Computed values

According to MACE-MPA-0 (machine-learned potential), CaPtSi2 (P63/mmc) has a formation energy from the elements of -0.70 eV atom⁻¹.
According to vdW-DF3-opt1, Ag2Si (P4/nmm, no. 129) has a formation energy from the elements of 0.25 eV atom⁻¹.
At the r²SCAN level, Cd4SSe2Te (P-4m2, no. 115) shows a volume per atom of 29.5 A^3/atom.
According to HSE, W2RuPt (Cmmm) has a calculated energy gap of 0.00 eV.
At the PET-OMat-S (machine-learned potential) level, RbFeIrAs2 (I-4m2) shows a volume per atom of 22.3 A^3/atom.
According to HSE06+D3(BJ), Br6MgV2 (C2/m, no. 12) (remark: not the ground state; doubtful) has a harmonic average of the effective mass of holes over crystal directions of 4.919 mₑ.
According to MACE-MPA-0 (machine-learned potential), Hf3NbCN2 (I4mm) has a formation energy from the elements of -1.22 eV atom⁻¹.
According to rVV10, HfTiS4 (C2/c) has a formation energy from the elements of -1.56 eV atom⁻¹.
According to HSE03, O9Sr3Ti2Zr (P-3m1, no. 164) has a calculated energy gap of 3.45 eV.
At the HSE level, NbAuAl (I4mm) shows a calculated energy gap of 0.00 eV.
At the GGA-PBEsol level, InRh2Ta2 (I4/mmm, no. 139) shows a lowest q = 0 optical phonon frequency ν_opt (minus sign if imaginary) of 90.45 cm⁻¹.
At the HSE level, Tl4PI (R-3m) (on the lattice of Cs4PI) (remark: without LO-TO splitting) shows a highest Γ-point phonon frequency of 185 cm⁻¹.
According to GGA-PBEsol, Cu2NiO2 (P-3m1, no. 164) (remark: doubtful: the cell is unstable against strain in DFT) has a second-order elastic constant C11 of 232.5 GPa, a second-order elastic constant C12 of 136.3 GPa, a second-order elastic constant C13 of 136.3 GPa, a second-order elastic constant C33 of 254.0 GPa and a second-order elastic constant C44 of -306.9 GPa.
According to GGA-PBEsol, AlMo2Rh (Pmmm, no. 47) has an electronic density of states near the Fermi level (within about 0.2 eV) of 0.573 states/eV per atom, an avg. Fermi velocity v_F of 4.287 10⁵ m/s, a Voigt–Reuss–Hill shear modulus of 65.51 GPa, a VRH-averaged elastic modulus E of 180.1 GPa, a ħω_p (directional average) of 5.138 eV and an orientation-averaged ρλ product of 10.21 10⁻¹⁶ Ω m².
According to LDA, ClFH4Mg2Rb2 (I4/mmm, no. 139) has a volume per atom of 15.0 A^3/atom.
When GeP2Zn (I-42d) is measured, the highest zone-centre phonon is 399 cm⁻¹ (optical phonon spectroscopy). According to GGA-PBEsol, chalcopyrite GeP2Zn (I-42d, no. 122) (remark: without LO-TO splitting) has a highest Γ-point phonon frequency of 386 cm⁻¹.
According to MACE-MPA-0 (machine-learned potential), Na3Pd (I4/mmm, no. 139) (remark: without LO-TO splitting) has a highest Γ-point phonon frequency of 167 cm⁻¹.
At the r2SCAN+rVV10 level, NiV4 (C2/m, no. 12) ((001) in-plane biaxial strain of -3%) shows an electronic density of states near the Fermi level (within about 0.2 eV) of 1.228 states/eV per atom, a strain energy E_s of 17.85 meV/atom and a ⟨σ_∥⟩ (tension positive) of -5.706 GPa.
According to WC, CdHfN2 (R-3m, no. 166) ((0001) in-plane biaxial strain of +1.6%) has a volume per atom of 12.8 A^3/atom.
At the BLYP level, CGa2Ti6 (Fm-3m, no. 225) (remark: doubtful: it includes the strain energy of another functional's geometry) shows a formation energy from the elements of -0.40 eV atom⁻¹.
According to DSH, GeHfO8Si2 (Immm, no. 71) has a calculated energy gap of 5.89 eV.
According to SCAN, AlN3Sc2 (P-3m1, no. 164) has a calculated E_g (direct) of 2.257 eV.
At the HSE level, Mo3NiRh2 (P-6m2, no. 187) shows a calculated energy gap of 0.00 eV.
At the r²SCAN level, Ba3CaFe2O9 (P-3m1) shows a formation energy from the elements of -2.35 eV atom⁻¹.